Calculated properties

rSCAN predicts that YSc6InN8 in C2/m has a volume of 12.0 Å³/atom. r2SCAN gives Li2AlGaSSe3 in P1 a volume of 22.3 Å³/atom. HSE06 predicts that Ca2AuO2Cl in R-3m (+2% biaxial strain in the (0001) plane) has a volume of 19.6 Å³/atom. MACE-MPA-0 (machine-learned potential) gives Sc2AlN3 in Cm a volume of 12.4 Å³/atom. PBEsol predicts that Nb5MnRh4 in P4/mmm has a volume of 15.1 Å³/atom. PET-OMat-S (machine-learned potential) predicts that LaPt4NiGa2 in R-3m has a volume of 17.6 Å³/atom. PET-OMAD-S (machine-learned potential) predicts that Ta2W9Mo in P-3m1 (+0.8% biaxial strain in the (11-20) plane) has a volume of 16.1 Å³/atom. PBEsol predicts that TiZr2C2 in Immm (+1% biaxial strain in the (001) plane) has a volume of 14.3 Å³/atom. GFN1-xTB (tight binding) predicts that 1T-NbSe2 in P-3m1 (-1.2% uniaxial strain along [11-20]) has a volume of 17.2 Å³/atom. In the lab, unstrained NbSe2 (P-6m2) shows a volume of 22.24 Å³/atom (diffraction). MACE-MPA-0 (machine-learned potential) predicts that Zr3Ni4 in I4/mmm has a volume of 15.9 Å³/atom. HSE06+D3(BJ) gives CH6F6N3As in R-3m a volume of 9.9 Å³/atom. HSE06+D3 predicts that CCl3F3Si in C2/m has a volume of 22.0 Å³/atom. In the lab, CCl3F3Si (C2/m) shows a volume of 21.24 Å³/atom (diffraction). r²SCAN+D3(BJ) predicts that C40 TiSi2 (-1% biaxial strain in the (10-10) plane) has a volume of 13.5 Å³/atom. Measurements on unstrained TiSi2 (Fddd) find a volume of 14.14 Å³/atom (diffraction). r2SCAN gives Ti4CrN5 in I4/mmm a volume of 9.4 Å³/atom. PBEsol predicts that CrO in P4_2/mmc has a volume of 10.8 Å³/atom. r2SCAN predicts that LaTaN2O in P3_221 has a volume of 13.3 Å³/atom.